Simulation summary

| crystal | space group | case | method | remark | result | lab value |
|---|---|---|---|---|---|---|
| TaO | P4/nmm | - | PET-OMat-S (machine-learned potential) | - | volume 12 Å³/atom | TaO (Fm-3m): volume 10.81 Å³/atom (diffraction) |
| Pt3Ir2PdNi6 | Pmm2 | - | DFT-PBEsol | - | volume 13 Å³/atom | - |
| CsKTl2Pb2 | P4mm | - | PET-MAD-S 1.6 (machine-learned potential) | - | lowest optical phonon at the zone centre (negative if imaginary) 35.16 cm⁻¹ | - |
| Cu1 Lu1 S1 Se1 | C2/m | - | PET-OMat-S+D3(BJ) (machine-learned potential) | - | formation energy -1.3 eV/atom | - |
| Al2 Fe1 Ir2 Mn1 Ta2 | P$\bar{4}$m2 | - | DFT (LDA) | - | elastic constant C13 201.9 GPa; elastic constant C33 381.1 GPa; elastic constant C44 126.5 GPa; largest spin moment on one atom 1.063 μB; magnetocrystalline anisotropy (positive for an easy axis) -0.034 meV/atom; magnetocrystalline anisotropy per volume (positive for an easy axis) -0.405 MJ/m³ | - |
| Se1 Te1 | C2/m | biaxial ε$_{∥}$ = +1%, (001) plane | DFT (LDA) | doubtful: it relaxed to a cell whose proportions differ from the given one's by over 8% | volume 29 Å³/atom | - |
| Lu2O3 | Cmcm | -3% biaxial strain in the (010) plane, other dimensions held | DFT-HSE06 | - | theoretical band gap 3.9 eV | unstrained Lu2O3 (cubic, Ia-3): band gap 5.8 eV |
| O3 Sn1 Ta1 | C2 | biaxial ε$_{∥}$ = -0.8%, (100) plane | r2SCANh | doubtful | theoretical band gap 0.4 eV | - |
| Sn2PtS4Se2 | C2/m | - | SG4 | doubtful: it includes the strain energy of another functional's geometry | formation energy -0.4 eV/atom | - |
| D03 Fe$_{3}$Al | - | ε_[111] = -3.6%, uniaxial | HISS | doubtful: the cells may be in different spin or electronic states, so their differences needn't come from the stated change | volume 13 Å³/atom | - |
| Cd1 Mg1 Se2 | P3m1 | - | DFT-PBEsol | - | density 4.497 g/cm³; mean distance to the nearest neighbour 2.592 Å; lattice constant a 4.265 Å; lattice constant c 6.906 Å; mean distance from the Cd site to its 4 nearest neighbours 2.631 Å | - |
| Ni2 Sn2 V1 Y1 | R3m | - | DFT-r2SCAN | - | density 7.245 g/cm³; mean distance to the nearest neighbour 2.485 Å; lattice constant a 4.256 Å; lattice constant c 21.68 Å; mean distance from the V site to its 4 nearest neighbours 2.532 Å | - |
| In2 N6 Sc3 Y1 | Amm2 | biaxial ε$_{∥}$ = -2.4%, (001) plane | vdW-DF-cx | doubtful | hole mass (harmonic mean over directions) 0.639 m_e | - |
| Ag1 Al1 Mg3 Pt1 Y3 | P$\bar{6}$ | - | DFT-PBEsol | - | reflectance at 589 nm 61.14 %; refractive index at 589 nm 2.270; extinction coefficient at 589 nm 3.560; refractive index at 193 nm 0.925; extinction coefficient at 193 nm 1.937 | - |
| As1 Ba2 Sb1 Sn1 | P2$_{1}$/m | - | DFT-r2SCAN | - | formation energy -1.0 eV/atom | - |
| Na2HgMnCl6 | R3 | spins ferromagnetic | SCAN | doubtful: it includes the strain energy of another functional's geometry | formation energy -1.5 eV/atom | - |